DFT results

r2SCAN meta-GGA run on Mn5Ga [Cmmm] finished: mean atomic volume = 14.7 Å3/atom
r²SCAN+D4 run on Nb2Te [C2/m], (001) surface finished: vacuum work function = 3.99 eV
r2SCAN meta-GGA run on Tb2FeCo3 [R-3m] finished: density = 9.76 g/cm^3, E_compound − E_competing phases = 43 meV atom⁻¹, density of states at the Fermi energy = 0.52 per eV per atom
r2SCAN meta-GGA run on Pt2Al (610) surface [Pmma] finished: vacuum work function = 5.17 eV
r²SCAN+rVV10 run on PtSe [P42/m] finished: mean atomic volume = 19.6 Å3/atom
DD-r²SCANH with spin-orbit coupling run on CuInSiS4 [I-4] finished: theoretical VBM–CBM gap = 3.01 eV
r2SCAN meta-GGA run on Hf2Mn [Fd-3m] finished: highest magnetic moment on any atom = 3.04 μ_B, volume magnetization μ_0M = 0.00 T, abs((N_↑ − N_↓)/(N_↑ + N_↓)) at E_F = 0.00 %, energy change from FM to the most stable non-FM ordering = -120 meV per magnetic atom
r2SCAN meta-GGA run on HfTaB4 [P6/mmm] finished: density = 11.77 g/cm^3, E_compound − E_competing phases = 22 meV atom⁻¹, atomisation energy per atom = 7.39 eV per atom, density of states at the Fermi energy = 0.21 per eV per atom
RPA, on RPBE's structures run on KAg2 (0001) surface [P63/mmc] (remark: relaxed again to a volume 13% larger than its try's) finished: RPA adsorption energy of CO = -0.04 eV
r²SCAN+rVV10 run on Cs2KBi2Br9 [P-3m1] finished: enthalpy of formation = -1.38 eV per atom
HSE06 hybrid DFT run on VSe2I2 [C2/m] finished: theoretical VBM–CBM gap = 1.66 eV
r²SCAN+rVV10 run on CuV2Te4 [Pm] finished: density = 6.52 g/cm^3, E_compound − E_competing phases = 46 meV atom⁻¹, atomisation energy per atom = 3.83 eV per atom, density of states at the Fermi energy = 0.42 per eV per atom
an estimate of Ce³⁺'s light (PBEsol ΔSCF and a learned potential's force constants, scaled to measurement) run on La2MgSnO6 [R-3] finished: predicted energy of the 5d–4f luminescence of Ce³⁺ = 3.98 eV
r²SCAN+U run on AgGaV2O7 [P-1] finished: density = 4.69 g/cm^3, E_compound − E_competing phases = -3 meV atom⁻¹
r2SCAN meta-GGA run on BaVN2 [Cmce] finished: theoretical VBM–CBM gap = 0.33 eV
r2SCAN meta-GGA run on Hf2CuGe2 (100) surface [C2/m] finished: γ_surf = 1.67 J/m^2
the study of adsorption in HSE06 (starting from r²SCAN's structures) run on LiMnI3 [R-3], (01-15) surface, slab: large finished: energy of adsorption of CO from the Heyd–Scuseria–Ernzerhof (HSE06) functional = -0.29 eV
r2SCAN meta-GGA run on Pb2SiO6 [Ibam] finished: density = 5.94 g/cm^3, atomisation energy per atom = 4.46 eV per atom
r²SCAN+rVV10 run on AgSn2As3 (13-1) surface [Cc] finished: γ_surf = 0.69 J/m^2
r²SCAN+rVV10 run on YSc2N3 (10-12) surface [P-3m1] finished: VBM depth below vacuum = 3.51 eV
derived from HSE06, and from the study of doping limits (r²SCAN+rVV10, against HSE06's band edges) run on MgHg3S4 [P-43m] finished: width of the Fermi-level window between the doping limits = 1.42 eV
r2SCAN meta-GGA run on Cd2SnSiN4 [Pmn21], (010) surface finished: adsorption energy of intact H2O (r²SCAN) = -0.72 eV
r2SCAN meta-GGA run on Li4AlSbO6 [C2] finished: enthalpy of formation = -2.35 eV per atom
r2SCAN meta-GGA run on Sr3Mg2O5 (103) surface [Immm] (remark: perhaps lowered by a distortion) finished: γ_surf = 0.72 J/m^2